VFe (Pm-3m): calculated and measured properties

Lattice constant a: calculated: DFT (LDA) 2.81 Å; DFT-PBEsol 2.838 Å; DFT-PBE 2.879 Å | measured: 2.91 Å (diffraction)
Volume: calculated: PET-OMat-S (machine-learned potential) 11.91 Å³/atom; MACE-MPA-0 (machine-learned potential) 11.86 Å³/atom; DFT-r2SCAN 12.64 Å³/atom; vdW-DF-cx 11.54 Å³/atom; DFT (LDA) 11.08 Å³/atom; AM05 11.36 Å³/atom; r2SCAN+rVV10 12.44 Å³/atom; revPBE 12.33 Å³/atom; DFT-PBEsol 11.43 Å³/atom; CHGNet 0.3.0 (machine-learned potential) 12.02 Å³/atom; OFR2 11.62 Å³/atom; DFT-PBE 11.95 Å³/atom | measured: 12.32 Å³/atom (diffraction)
Net moment: calculated: DFT (LDA) 0.348 μB/atom; WC 0.353 μB/atom; TM 0.397 μB/atom; revPBE 0.405 μB/atom; PW91 0.378 μB/atom; DFT-PBEsol 0.383 μB/atom; DFT-PBE 0.39 μB/atom; vdW-DF-cx 0.361 μB/atom; r2SCAN+rVV10 0.415 μB/atom; OFR2 0.425 μB/atom; DFT-r2SCAN 0.405 μB/atom; PBEsol+SOC 0.37 μB/atom; AM05 0.364 μB/atom | measured: 0.41 μB (saturation moment per atom, saturation magnetisation); 0.49 μB (saturation moment per atom, CuZn type, 0 K, ordered state)
Shear modulus: calculated: DFT-r2SCAN 94 GPa; DFT-PBE 62 GPa; DFT (LDA) 49.79 GPa; PET-OMat-S (machine-learned potential) 54.61 GPa; vdW-DF-cx 67.19 GPa; CHGNet 0.3.0 (machine-learned potential) 29.51 GPa; DFT-PBEsol 61.83 GPa | measured: 65.6 GPa (ultrasonic pulse-echo)
Bulk modulus: calculated: DFT (LDA) 264.2 GPa; DFT-PBE 197 GPa; DFT-r2SCAN 111 GPa; PET-OMat-S (machine-learned potential) 207 GPa; vdW-DF-cx 246.9 GPa; DFT-PBEsol 235.4 GPa; CHGNet 0.3.0 (machine-learned potential) 219.5 GPa | measured: 176 GPa (ultrasonic pulse-echo)